When unstrained MgSnN2 (alloy, Fm-3m) is measured, the band gap is 2.3 eV. PBEsol gives MgSnN2 (space group I-42d) (+2% uniaxial strain along [100], other dimensions held) a calculated band gap of 0.96 eV.

Experimentally, CuIn0.5Ga0.5Te2 (alloy, I-42d) has a band gap of 1.27 eV (film, optical absorption). PBE0 gives ordered CuIn0.5Ga0.5Te2 (space group I-4) (+2.25% biaxial strain in the (110) plane) a calculated band gap of 1.45 eV.

r2SCAN predicts that Ba2Sn3O8 (space group C2/m) (-1.5% biaxial strain in the (001) plane) has a calculated band gap of 2.90 eV.

HSE06 gives IrPd2Al4 (space group Cmmm) a calculated band gap of 0.00 eV.

Experiment gives AgAlSnSe4 (tetragonal) a band gap of 1.85 eV. LDA gives AgAlSnSe4 (space group I-4) a calculated band gap of 1.03 eV.

r2SCAN gives CdSn3TeSSe2 (space group Amm2) a calculated band gap of 0.00 eV.

Experiment gives RbCl (rocksalt, Fm-3m) a band gap of 8.2 eV (80 K, direct, Γ15(3/2)-Γ1 interband threshold, optical absorption). PBEsol predicts that RbCl (space group P6_3/mmc) has a calculated band gap of 4.86 eV.

HSE06 gives Ba3PtO4 (space group I4/mmm) a calculated band gap of 2.97 eV.

HSE06 gives Cu2TlGaSe4 (space group I-4) a calculated band gap of 0.43 eV.

r2SCAN gives Ta3Nb3As3Sb2P (space group C2) (-0.75% biaxial strain in the (001) plane) a calculated band gap of 0.00 eV.

B3PW91 gives Cs2CaCl2I2 (space group I4/mmm) (-1.5% uniaxial strain along [100]) a calculated band gap of 5.82 eV.

mBJ gives tetrarooseveltite (BiAsO4) a calculated band gap of 4.12 eV.

HSE06 gives Cd2Hg2ZnSe5 (space group Cm) a calculated band gap of 0.84 eV.

LC-ωPBE gives Ga2TaBiO8 (space group Cmmm) (on the lattice of Ga2TaSbO8) a calculated band gap of 7.62 eV.

TASK gives Y2In2GaN5 (space group R-3m) (on the lattice of Sc2In2GaN5) a calculated band gap of 2.57 eV.

r2SCANh gives Na2CuAs (space group Cmcm) (-1% uniaxial strain along [001]) a calculated band gap of 1.39 eV.

HISS gives ordered Mo0.375W0.625 (space group Cmmm) (on the lattice of Ta3W5) a calculated band gap of 0.00 eV.

v2-sregTM predicts that RuPt (space group P4/mmm) has a calculated band gap of 0.00 eV.

HSE06 gives KRhSe2 (space group R3m) (-1.5% biaxial strain in the (0001) plane) a calculated band gap of 1.78 eV.

Experimentally, MgZnO2 (alloy, P63mc) has a band gap of 4.5 eV (film). PBEsol gives MgZnO2 (space group P-6m2) (remark: doubtful: two programs disagree under PBEsol) a calculated band gap of 1.16 eV.

r2SCAN gives ScNaSSe (space group R3m) (on the lattice of ScAgSSe) a calculated band gap of 2.09 eV.

Experimentally, unstrained BaTiO3 (tetragonal, P4mm) has a band gap of 3.3 eV. HISS gives rhombohedral BaTiO3 (+0.8% biaxial strain in the (11-20) plane) a calculated band gap of 4.74 eV.

r2SCAN gives B5N2P2As (space group Imm2) a calculated band gap of 1.08 eV.

HSE06 gives AgAuHgSiSeTe3 (space group P1) a calculated band gap of 0.74 eV.

HSE06 predicts that Ta3Al5 (space group Fmm2) has a calculated band gap of 0.00 eV.

LDA predicts that Ga4Al2BP7 (space group R3m) has a calculated band gap of 0.74 eV.

When Si0.5Ge0.5 (alloy, amorphous) is measured, the optical gap is 1.45 eV (film, hydrogenated a-Si,Ge:H, about 50 at.% Ge, glow discharge, Tauc plot). r2SCAN predicts that ordered Si0.5Ge0.5 (space group P3m1) has a calculated band gap of 0.69 eV.

HSE06 gives K4BeAs2 (space group R-3m) a calculated band gap of 1.55 eV.

r2SCAN0 gives ScO2 (space group C2/m) (+3% uniaxial strain along [100], other dimensions held) a calculated band gap of 6.29 eV.

Measurements on unstrained Al5C3N (alloy, P63/mmc) find a band gap of 2.2 eV. LDA gives Al5C3N (space group P63mc) (-0.5% uniaxial strain along [11-20]) a calculated band gap of 0.71 eV.

HSE06 gives Cu2InScO4 (space group C2/m) a calculated band gap of 2.54 eV.

HISS+SOC gives CuAsS (space group P-3m1) (on the lattice of CuAsSe) a calculated band gap of 0.00 eV.